First-principles data

compound	space group	system	functional	result	measured
orthorhombic Rb2MnTe2	Ibam	at 4 GPa	PBEsol	average volume per atom 32.9 Å3/atom	Rb2MnTe2 (Ibam) at ambient pressure: volume 39.08 Å³/atom (diffraction)
Ca2LaCP	P4mm	-	PBEsol	average volume per atom 24.6 Å3/atom	-
monoclinic SbBiN2O	Cc	+3.6% shear strain between [010] and [001]	PBEsol	calculated bandgap 0.44 eV	-
MnCr2O4	Fd-3m	on the lattice of CuCr2O4	revTPSS	calculated bandgap 1.11 eV	unstrained MnCr2O4 (Fd-3m): band gap 2.5 eV (single crystal, 10 K, optical conductivity onset from reflectivity)
cubic K2SnCl6	-	+2.25% biaxial strain in the (001) plane, other dimensions held	PBE	lowest Γ-point phonon frequency excluding acoustic modes (imaginary reported as negative) -42.88 cm⁻¹	-
trigonal InGaAlP3	P3m1	+2% biaxial strain in the (0001) plane	HSEsol	calculated direct band gap 1.726 eV	-
SnAsO3	Fm-3m	-	HSE06	calculated bandgap 1.22 eV	-
GeBiSbTe4	-	ultrathin sheet, -0.5% biaxial strain in its plane	revPBE	strain energy 0.438 meV per atom; avg. in-plane σ2D (tension > 0) -0.503 N/m	-
tetragonal Co4NiSi10	I4/m	-2.25% biaxial strain in the (001) plane	PW91	density of electronic states g(E) within roughly 0.4 eV on either side of the Fermi level 0.275 states/eV per atom	-
CdI2	-	ultrathin sheet	PBE	ionization potential 6.26 eV	-
Nb4ZrCN4	R3m	at 7.5 GPa	PET-MAD-S 1.6 (machine-learned potential)	average volume per atom 11.0 Å3/atom	-
Sc4AlN5	I4/mmm	at 7.5 GPa	r2SCAN	lowest Γ-point phonon frequency excluding acoustic modes (imaginary reported as negative) 48.06 cm⁻¹	-